Experimentally, CdSiP2 (I-42d) has a thermal conductivity of 13.6 W/(m K) (295 K). Calculations on CdSiP₂ chalcopyrite with Boltzmann equation in r2SCAN yield a Wigner coherence term as a fraction of the total lattice thermal conductivity at 300 K (r2SCAN, Boltzmann transport) of 0.74 %, a κ_ph anisotropy ratio (max/min, 300 K, r2SCAN-BTE) of 1.09, a lattice thermal conductivity along the least conductive direction at 300 K (BTE, r2SCAN) of 12.00 W/m-K, a mean relative spectral width of the phonon modes at 300 K from Boltzmann transport theory at the r²SCAN level of 0.82 % and a r²SCAN-calculated mean κ_ph at 300 K of 12.72 W/m-K.

Calculations on trigonal Cu₂ZnTiTe₄ (P3₁) (temperature: 900, bands: hse06, carriers: holes, doping: 19) with phonons at Γ and the response to a field (r2SCAN) yield a DC dielectric constant specified in the AMSET settings of 9.3 and an effective PO phonon energy ħω_PO of 18 meV.

Calculations on cubic Y₂NiZn (Fm3̄m) with r2SCAN meta-GGA yield a D_calc of 6.02 g/cm^3, a decomposition energy ΔE_d (compound minus competing phases) of 50 meV/atom, an atomization energy per atom of 3.92 eV/atom and a DOS at E_F of 0.55 per eV per atom.

Calculations on α-GaN with Meep, on r2SCAN with the gap of HSE06 yield a wire-grid polarization extinction ratio (PER) at 193 nm of 12.2 dB and a TM transmittance of the wire grid at 193 nm of 28 %.

With r2SCAN+rVV10, we obtain for orthorhombic Bi₄Se₃S₃ (Pmc2₁) a volume per atom of 27 Å3/atom.

With r2SCAN+rVV10, we obtain for cubic Ca₂InSb₁₃ (Fm3̄m) a K_0 of 55 GPa.

In the lab, Cr2B5 (phase not stated) shows a band gap of 0 eV (metallic, no gap). With r2SCAN meta-GGA, we obtain for Cr2B5 (P-3m1) a theoretical band gap of 0.0 eV.

With HSE06 hybrid DFT, we obtain for β-TaON (P2₁/c) (wavelength: 193) a 193 nm refractive index calculated with the HSE06 hybrid functional of 2.63 and a HSE06 birefringence at 193 nm of 0.319.

With HSE06 hybrid DFT, we obtain for hexagonal BaGa₂O₄ (P6₃) a theoretical direct gap E_g^dir of 4.84 eV.

With r2SCAN+rVV10, we obtain for monoclinic CaAlGeN₃ (Cc) a K_0 of 167 GPa.

With r2SCAN with independent particles and HSE06's gap, we obtain for rhombohedral Y₃Zr₉Pt₉Au₃Sb₁₄As₂ (R3) a difference in optical absorption threshold between polarizations of 0.01 eV, a high-frequency dielectric constant ε_∞ in the independent-particle approximation of 23.78, a photovoltaic efficiency limit for an absorber thickness of 30 nm of 21.2 % and an α(589 nm) of 65.67 per μm.

With r2SCAN meta-GGA, we obtain for rhombohedral Mg₂Hg (R3̄m) a ratio of the two largest principal plasma energies (smaller/larger) of 0.97, a flat-surface absorptance averaged over the solar spectrum of 15 %, a daylight transmittance at a film thickness of 10 nm of 21 %, a localized surface plasmon resonance quality factor −ε_1/ε_2 at 350 nm of 2.60, a R at 350 nm of 81 % and a polarization-dependent reflectance difference (350 nm) of 9 points.

Calculations on triclinic ZrMo₄O₁₄ (P1̄) with rev-vdW-DF2 yield a theoretical direct gap E_g^dir of 1.94 eV.

Calculations on SrPb2BiAuS5 (Cm) with HSE06 hybrid DFT yield a theoretical direct gap E_g^dir of 1.82 eV.

With r2SCAN+U, we obtain for triclinic La₃Mo₄O₁₂ (P1) a theoretical band gap of 1.1 eV.

With DFT (PBEsol), we obtain for monoclinic Li₂BaW₂O₈ (C2/c) (compare: mixture) a PBEsol equilibrium volume of 16.37 Å3/atom and a formation energy calculated with the PBEsol functional of -2.443 eV/atom.

With ensemble Monte Carlo (on r2SCAN's valleys corrected by HSE06), we obtain for rhombohedral CdI (R3m) (bands: hse06, direction: fastest, kelvin: 300, field: 100, length: 50) an average electron transit velocity for the first 50 nm traveled in a 100 kV/cm field of 1.06 10⁷ cm/s and a MC-simulated electron mobility μ_n along the applied field of 210 cm2/V·s.

Calculations on the (0 0 1) face of tetragonal Ti₄Ge₃SiO₁₆ (P4̄2m) with r2SCAN meta-GGA yield a surface formation energy of 2.1 J/m^2.

Calculations on Fr4SeCl2 (Cmmm) with r2SCAN+rVV10 yield a D_calc of 4.91 g/cm^3 and a decomposition energy ΔE_d (compound minus competing phases) of 109 meV/atom.

With r2SCAN+U, we obtain for orthorhombic KCuO₂ (Cmcm) (temperature: 300) a κ_L along c at 300 K (r2SCAN+U, phonon BTE) of 13.27 W/m-K.

Calculations on tetragonal Zn₂BiSb₃ (P4₁) (temperature: 900, bands: hse06, carriers: electrons, doping: 19) with perturbation theory (r2SCAN) yield an AMSET input high-frequency relative permittivity of 14.2.

With r2SCAN+rVV10, we obtain for YAg3Se3 (R-3) a magnetization M of 0.0 μ_B/atom.

With r2SCAN+rVV10, we obtain for rhombohedral Be₅Te₄Se (R3m) a K_0 of 64 GPa.

Calculations on the (0 4 3) face of orthorhombic PF₃ (Pnma) with r2SCAN+rVV10 yield a surface formation energy of 0.1 J/m^2.

Calculations on the (0 0 1) face of orthorhombic PbPtS₃ (Pnma) with r2SCAN+rVV10 yield a surface formation energy of 0.4 J/m^2.

With r2SCAN+rVV10, we obtain for the (101̄8) face of trigonal InGaSiSe₂ (P3m1) (remark: may be polar) a surface formation energy of 0.7 J/m^2.

With r2SCAN+rVV10, we obtain for PtAg2H2 (Cmcm) a volume per atom of 12 Å3/atom.

Calculations on Ca4TlPb3 (P4/mmm) with r2SCAN, for the best-conducting or the mean polarisation (remark: above a zero of ε1 at 2.90 eV that is too damped to count) yield an energy of the lowest-lying plasmon mode for the most conducting or the mean polarization of 11.54 eV.

With r2SCAN+rVV10, we obtain for NdAsSe (Pnma) a ΔE_f of -1.7 eV/atom.

With r2SCAN meta-GGA, we obtain for monoclinic Li₂NiSnO₄ (P2/m) a maximum local moment m_max of 1.64 μ_B, a saturation magnetization of 0.00 T and an energy of the lowest non-ferromagnetic order relative to the ferromagnetic state of -5 meV per magnetic atom.

Calculations on L12 CrNi₃ (Pm3̄m) with r2SCAN meta-GGA yield a D_calc of 8.62 g/cm^3, a decomposition energy ΔE_d (compound minus competing phases) of 22 meV/atom, an atomization energy per atom of 4.34 eV/atom and a DOS at E_F of 1.03 per eV per atom.

Calculations on monoclinic LiAgCdSnSe₂S₂ (C2) with r2SCAN meta-GGA yield a volume per atom of 25 Å3/atom.